DFT results

When a neutral Sb-on-Mg antisite in MgSb2O6 (P42/mnm) (36-atom cell, from the pure elements) is calculated with PET-OMat-S (machine-learned potential), the defect formation enthalpy ΔHf is 5.6 eV. When a 2D sheet of monoclinic H₄MgO₄Zn (P2/m, no. 10) (1L) is calculated with PBE+D3, the electron affinity χ is 1.4 eV. When a sheet of Bi2OS2 (P4/nmm) (1 layer) is calculated with PBE+D3(BJ), the ionization energy is 5.0 eV. When bulk LiN3Si2 (Cmc21) is measured, the optical gap is 6.4 eV (the energy of exciton creation, at an unstated temperature, by diffuse reflectance). We ran HSE06@PBE on the (110) face of orthorhombic LiN₃Si₂ (Cmc2₁, no. 36) (9.1 Å thin film) and found that its computed band gap is 5.0 eV. We ran DFT (PBE) on the (100) face of B27 SiTi (9.8 Å thin film) and found that its specific surface energy is 2.3 J/m^2. We ran PET-OMAD-S (machine-learned potential) on hexagonal N₂NbTa (P-6m2, no. 187) and found that its mean atomic volume is 10 A^3/atom. We ran DFT (PBEsol) on rhombohedral GaIn₂O₆Sc (R3, no. 146) and found that its volumetric mass density is 6.254 g cm⁻³, its average nearest-neighbor distance is 2.032 Å, its cell length a is 5.335 Å, its unit-cell parameter c is 14.23 Å, its mean nearest-neighbour (NN) distance of scandium for a coordination number of 6 is 2.119 Å and its mean nearest-neighbour (NN) distance of gallium for a coordination number of 6 is 2.028 Å. We ran PBE+D3(BJ) on Bi substituting for Hf (site 2 of 2) in Hf4TiSe10 (C2/m) (25% Bi) and found that its DOS near EF (about ±0.4 eV) is 0.227 states/eV per atom. When a F-for-S substitution (F_S) (site 1 of 3) in hexagonal HgS (P6₃mc, no. 186) (1 out of 18) is calculated with DFT (PBEsol), the substitution energy E_sub is -1.0 eV. When CdHg3SeTe3 (R3m) is calculated with DFT (PBEsol), the mean atomic volume is 33 A^3/atom. We ran DFT (PBE) on a neutral Hf vacancy (site 1 of 2) in Hf2GeSiO8 (I-4) (24-atom cell) and found that its computed max. energy gap near EF is 4.149 eV and its computed HOMO-LUMO energy gap ΔEHL is 0.000 eV. When a Cu-for-Co substitution (Cu_Co) in tetragonal CoPdSi₄ (P4/mmm, no. 123) (with 12.5% copper) is calculated with DFT (PBE), the DOS near EF (about ±0.4 eV) is 0.251 states/eV per atom. When a neutral S antisite on the Te site (S_Te) (site 1 of 2) in monoclinic SSeSn₄Te₂ (P2/m, no. 10) (32-atom supercell, -1.5% in-plane biaxial strain, (001)-oriented in the ordered crystal's frame, pure-element reservoirs) is calculated with r2SCAN meta-GGA (remark: doubtful: it includes the strain energy of another functional's geometry), the defect formation enthalpy ΔHf is -0.2 eV. We ran DFT-LDA on the (110) surface of Fe3MnPtNi (P4mm) (3.6 Å film) and found that its computed band gap is 0.0 eV. We ran DFT-LDA on ZrFe6SiGe5 (P-6m2) and found that its magnetic moment per atom is 0.5 μB per atom. When a neutral O interstitial in InAl2P2As (P3m1) (24-atom cell) is calculated with vdW-DF2, the computed max. energy gap near EF is 1.444 eV and the computed HOMO-LUMO energy gap ΔEHL is 1.444 eV.